DFT results

monoclinic Ge₂Sb₂Te₅ (Cm), +1.2% strain applied along the [001] axis; PBEsol; lattice parameter along the a axis 13.46 angstrom; b-axis lattice constant 6.009 angstrom; unit cell dimension c 9.550 angstrom; ρ_calc 6.280 g cm⁻³; average nearest-neighbour interatomic distance 2.850 angstrom; minimum first-shell distance around Te 2.740 angstrom; vs experiment: unstrained Ge2Sb2Te5 (trigonal, P-3m1): density 6.441 g/cm³ (X-ray density)
PdNi6Al (P4/mmm); PBEsol; lattice parameter along the a axis 3.562 angstrom; unit cell dimension c 7.069 angstrom; ρ_calc 8.991 g cm⁻³; average nearest-neighbour interatomic distance 2.486 angstrom
hexagonal KAu₄In₆ (P-6m2); r2SCAN; lattice parameter along the a axis 8.212 angstrom; unit cell dimension c 4.389 angstrom; ρ_calc 9.821 g cm⁻³; average nearest-neighbour interatomic distance 2.909 angstrom; vs experiment: a = 8.058, c = 4.441 Å (293 K, diffraction)
rhombohedral ScSb₃Se₄Te₂ (R3m), -0.5% isotropic strain within the (0001) plane; PBE+D3(BJ); lattice parameter along the a axis 4.027 angstrom; unit cell dimension c 57.87 angstrom; ρ_calc 6.017 g cm⁻³; average nearest-neighbour interatomic distance 2.849 angstrom; minimum first-shell distance around Sb 2.782 angstrom; longest Sb–neighbour distance in the first coordination sphere 3.041 angstrom
monoclinic LiAg₇O₄ (C2/m), +1.5% isotropic strain within the (100) plane; PBEsol; lattice parameter along the a axis 6.210 angstrom; b-axis lattice constant 6.897 angstrom; unit cell dimension c 9.271 angstrom; ρ_calc 6.909 g cm⁻³; average nearest-neighbour interatomic distance 1.977 angstrom; minimum first-shell distance around Ag 2.034 angstrom
trigonal ordered Cd₀.₅Zn₀.₅S (P3m1), -3.6% strain applied along the [1-100] axis; PBEsol; lattice parameter along the a axis 3.844 angstrom; unit cell dimension c 6.560 angstrom; ρ_calc 4.663 g cm⁻³; average nearest-neighbour interatomic distance 2.359 angstrom; minimum first-shell distance around Zn 2.310 angstrom; longest Zn–neighbour distance in the first coordination sphere 2.374 angstrom
monoclinic Sn₃Si₃C₄Ge₂ (Cm), +1% isotropic strain within the (001) plane; PBEsol; lattice parameter along the a axis 13.68 angstrom; b-axis lattice constant 3.514 angstrom; unit cell dimension c 8.481 angstrom; ρ_calc 5.391 g cm⁻³; average nearest-neighbour interatomic distance 2.056 angstrom; minimum first-shell distance around Ge 2.295 angstrom
monoclinic HfTi₃Si₃Ge (Pm), +1.2% isotropic strain within the (010) plane; PBE; lattice parameter along the a axis 5.171 angstrom; b-axis lattice constant 3.675 angstrom; unit cell dimension c 6.768 angstrom; ρ_calc 6.184 g cm⁻³; average nearest-neighbour interatomic distance 2.543 angstrom; minimum first-shell distance around Ti 2.565 angstrom
TaWMo2 (P2/m), -2% biaxial strain in the (001) plane; PBE; lattice parameter along the a axis 2.731 angstrom; b-axis lattice constant 4.415 angstrom; unit cell dimension c 5.410 angstrom; ρ_calc 14.36 g cm⁻³; average nearest-neighbour interatomic distance 2.724 angstrom; minimum first-shell distance around W 2.722 angstrom
MgSiO3 (Pbcn), +2.4% biaxial strain in the (001) plane; LDA; lattice parameter along the a axis 9.430 angstrom; b-axis lattice constant 8.827 angstrom; unit cell dimension c 5.207 angstrom; ρ_calc 3.077 g cm⁻³; average nearest-neighbour interatomic distance 1.702 angstrom; minimum first-shell distance around Si 1.603 angstrom; vs experiment: MgSiO3 (Pbcn): a = 9.349, b = 8.929, c = 5.361 Å (diffraction, on the paper's own axes); unstrained MgSiO3 (protoenstatite, Pbcn): density 3.1 g/cm³ (theoretical (X-ray) density)
Ti2GeO6 (C222); PBEsol; lattice parameter along the a axis 5.659 angstrom; b-axis lattice constant 9.686 angstrom; unit cell dimension c 6.174 angstrom; ρ_calc 2.594 g cm⁻³; average nearest-neighbour interatomic distance 1.770 angstrom; minimum first-shell distance around Ge 1.743 angstrom
trigonal MgZn₅O₆ (P3m1), +1% isotropic strain within the (0001) plane; PBEsol; lattice parameter along the a axis 3.279 angstrom; unit cell dimension c 15.43 angstrom; ρ_calc 5.169 g cm⁻³; average nearest-neighbour interatomic distance 1.981 angstrom; minimum first-shell distance around Mg 1.971 angstrom; longest Mg–neighbour distance in the first coordination sphere 1.989 angstrom